Formula & Space group & Case & Method & Remark & Result & lab value \\
\hline
Al7P6As & Cm & neutral Al vacancy (site 3 of 7), 42-atom cell & WC & doubtful & net spin magnetic moment per cell 0.500 μ_B; highest spin moment of any atom 0.056 μ_B & - \\
Si3CGe2 & P3m1, No. 156 & neutral point defect Va_Si (next to 1 C), 24-atom supercell & RPBE & - & near-Fermi-level density of states (DOS, window half-width ≈ 0.4 eV) 0.230 states/eV per atom & - \\
SnCuO2 & P4/nmm, No. 129 & (100) slab, 7.7-Å-thick slab & PBEsol & - & mean nearest-neighbour distance 2.014 Å; geometric slab thickness excluding atomic radii 5.949 Å; minimum distance between any two atoms 1.872 Å & - \\
wurtzite InP & - & (11-20) slab, 4.2-Å-thick slab & r²SCAN & - & calculated smallest direct gap 2.316 eV & InP (P63mc): band gap = 1.42 eV (nanostructure, 300 K, photoluminescence) \\
GaAl4As3Sb2 & R3m, No. 160 & (11-20) slab, 6.2-Å-thick slab & PBEsol & - & IP 5.09 eV & - \\
ThRu2B2 & Fddd, No. 70 & point defect Fe_Ru, 25% Fe doping & TPSS & - & near-Fermi-level density of states (DOS, window half-width ≈ 0.4 eV) 0.406 states/eV per atom & - \\
YLuO3 & C2/m, No. 12 & - & MACE-MPA-0 (machine-learned potential) & - & atomic volume 13.3 Å3/atom & - \\
YSc2In2N5 & C2/m, No. 12 & - & MACE-MPA-0 (machine-learned potential) & - & VRH shear modulus G 100.9 GPa; Young's modulus E in the Hill approximation 250.4 GPa; Hill-averaged Poisson ratio 0.240; polycrystalline P-wave velocity 6.873 km/s; isotropic aggregate VS 4.019 km/s; Debye temperature derived from elastic moduli 568.5 K & - \\
ordered Ge1.5Si1.5N4 & Pm, No. 6 & point defect Sb_Ge (site 3 of 3), sublattice concentration 1/6 & PBEsol & - & ΔE_sub 4.24 eV & - \\
ordered In0.4Al0.6Sb & R3m, No. 160 & - & HSE06+D3(BJ)-ATM & - & calculated smallest direct gap 1.038 eV & - \\
ordered In0.75Al0.25N & P3m1, No. 156 & - & BLYP & - & atomic volume 15.2 Å3/atom & - \\
C & R-3m, No. 166 & atomically thin sheet, 3-layer & rev-vdW-DF2 & - & cleavage energy 0.38 J m-2 & - \\
HfGeO4 & Cmmm, No. 65 & (100) slab, 6.6-Å-thick slab & PBE & - & IP 7.99 eV & - \\
perovskite MgGeO3 & Pnma, No. 62 & - & MACE-MPA-0 (machine-learned potential) & - & formation enthalpy -2.18 eV per atom & MgGeO3 (phase not stated): formation enthalpy = -1208.3 kJ/mol, or -2.5046 eV/atom (298 K) \\
LaYPd5Zn5 & P3m1 & neutral Pd vacancy (next to 6 Pd and 2 Zn), 36-atom cell, from the pure elements & r2SCAN+SOC & doubtful: it includes the strain energy of another functional's geometry & ΔEf 1.56 eV & - \\
zinc-blende SiGe & F-43m & (110) surface, 15.7 Å film, hydrogen-capped & PBE0@PBE & - & calculated smallest direct gap 2.075 eV & - \\